Calculated properties

rhombohedral chromium(III) chloride, two-dimensional crystal, number of layers: 1 by r2SCAN+rVV10 → directionally averaged hole effective mass (harmonic mean) 3.031 mₑ, maximum site-projected spin moment 2.955 μ_B
Al3Ca4Si (space group Pmm2), arsenic incorporated on the silicon sublattice, on 1 of 4 sublattice sites by PET-OMat-S (machine-learned potential) → substitutional energy -1.2 eV
Mo5Ta4 (space group I4/mmm) by DFT (PBEsol) → heat of formation -0.1 eV/atom
CuLa2Si2 (space group C2/m), tin incorporated on the silicon sublattice (3-fold site), on 1 of 12 sublattice sites by r2SCAN meta-GGA → a 11.28 angstrom, b-axis lattice constant 4.307 angstrom, lattice parameter c 10.92 angstrom, average bond length at the dopant site (3 nearest neighbors) 2.594 angstrom, per-atom volume change ΔV/V0 1.955 %
PdS2Se4V2 (space group C2/m), two-dimensional crystal, number of layers: 1 by rVV10 → density of states within about 0.2 eV of the Fermi energy 0.267 states/eV per atom
RhPtNiGa (space group F-43m), (110) surface, 8.4 Å film by DFT (PBEsol) → surface energy per unit area 1.8 J/m^2
Fe4RhNi3 (space group Pmma), neutral Ni vacancy (site 2 of 3), 32-atom cell, from the pure elements by DFT (PBEsol) → formation energy E_f 2.2 eV
NiRhSi4 (space group R-3m), (11-20) facet, t_film = 3.9 Å by DFT (PBEsol) → density of states within about 0.2 eV of the Fermi energy 0.460 states/eV per atom
ordered In0.5GaAl0.5S3 (space group C2/c), (001) facet, t_film = 6.2 Å by DFT-LDA → electron affinity (EA) 4.4 eV
InLa4Te3 (space group I4/mmm), (100) facet, t_film = 9.6 Å by BLYP (remark: doubtful: it includes the strain energy of another functional's geometry) → surface energy per unit area 0.3 J/m^2
MgVF6 (space group R-3), neutral Mg vacancy, 32-atom cell, from the pure elements by optB88-vdW (remark: doubtful: it includes the strain energy of another functional's geometry) → formation energy E_f 6.9 eV
Sr2CaBN3 (space group P4/mmm), (110) surface, 13.0 Å film by DFT (PBEsol) → valence band maximum below the vacuum level 2.6 eV
AlHf2 (space group I4/mcm), silicon incorporated on the aluminum sublattice, 12.5% Si substitution by r2SCAN meta-GGA → density of states within about 0.4 eV of the Fermi energy 0.923 states/eV per atom
Ir2La6RhRu (space group R3) by r2SCAN+D3(BJ)-ATM → density of states within about 0.4 eV of the Fermi energy 0.531 states/eV per atom
AuCo2S4 (space group I41/amd), magnesium incorporated on the cobalt sublattice, on 1 of 8 sublattice sites by DFT (PBEsol) → density of states within about 0.4 eV of the Fermi energy 0.541 states/eV per atom
AsNi5Pb (space group P4/mmm) by HSEsol → computed VBM–CBM gap 0.0 eV
AsPt5Y (space group P4/mmm), tin incorporated on the arsenic sublattice, on 1 of 4 sublattice sites by r2SCAN+SOC → density of states within about 0.4 eV of the Fermi energy 0.217 states/eV per atom
Ba3O9ScTi2 (space group P-3m1), neutral scandium-on-titanium antisite defect, relative to the pure elements, supercell of 30 atoms by vdW-DF-C09 (remark: doubtful: it includes the strain energy of another functional's geometry) → formation energy E_f 1.9 eV
thallium(III) fluoride (space group Pnma), (010) facet, t_film = 10.6 Å by HSE06 hybrid DFT → computed VBM–CBM gap 3.6 eV
GeKLaSe4 (space group P21), neutral lanthanum vacancy, relative to the pure elements, supercell of 28 atoms by HSE06 hybrid DFT (remark: doubtful: it includes the strain energy of another functional's geometry) → formation energy E_f 8.4 eV
Nb, (111) film, about 11 Å thick, with Ti for the outermost Nb by HSE06 hybrid DFT → density of states within about 0.2 eV of the Fermi energy 0.962 states/eV per atom
La5RuSn2 (space group Pbam) by PET-OMat-S (machine-learned potential) (remark: without LO-TO splitting) → highest Γ-point phonon frequency 126 cm⁻¹
NiZnAl4 (space group I41/amd), (110) surface, 10.2 Å film by BEEF-vdW → density of states within about 0.2 eV of the Fermi energy 0.418 states/eV per atom
YbGd2In3 (space group P-3m1) by mBEEF (remark: doubtful: it includes the strain energy of another functional's geometry) → mixing energy relative to YbIn and GdIn in the Pm-3m structure 5.306 meV/atom
Ag2Pd3Y3 (space group P63/mcm) by PET-OMAD-S (machine-learned potential) → G_Hill 15.60 GPa, polycrystalline Young's modulus (Hill) 43.78 GPa, elastic stiffness c11 114.1 GPa, elastic stiffness c12 58.47 GPa, elastic stiffness c13 48.55 GPa, elastic stiffness c33 138.8 GPa
GeSi5 (space group P21/m), (010) facet, d_slab = 3.9 Å, hydrogen termination by HSE06 hybrid DFT → computed VBM–CBM gap 2.8 eV
ordered GeS0.25Se0.75 (space group Pm), phosphorus incorporated on the sulfur sublattice (site 1 of 2), on 1 of 4 sublattice sites by HSE06 hybrid DFT → computed width of the largest electronic gap close to EF 1.234 eV, computed ε(lowest unoccupied) − ε(highest occupied) 0.000 eV; vs measured: GeS0.25Se0.75 (alloy, Pnma): band gap = 1.27 eV (nanostructure, diffuse reflectance)
ordered Cs1.5Rb0.5PdSe2 (space group Cm) by DFT (PBEsol) → orientationally averaged electronic relative permittivity εr,∞ 6.636, directionally averaged long-wavelength refractive index 2.576
Mo3Ta3W2 (space group Immm) by BLYP → density of states within about 0.2 eV of the Fermi energy 0.448 states/eV per atom
Cd6STe6Zn (space group P1) by r2SCAN meta-GGA → a 4.519 angstrom, b-axis lattice constant 7.831 angstrom, lattice parameter c 13.55 angstrom
AuBi6Pd3Sb2 (space group R-3), (0001) facet, t_film = 7.9 Å by HSE06 hybrid DFT (remark: doubtful: it includes the strain energy of another functional's geometry) → surface energy per unit area 0.3 J/m^2
GaRu2V (space group Fm-3m), (110) facet, t_film = 8.4 Å by PET-MAD-S 1.6 (machine-learned potential) → surface energy per unit area 2.5 J/m^2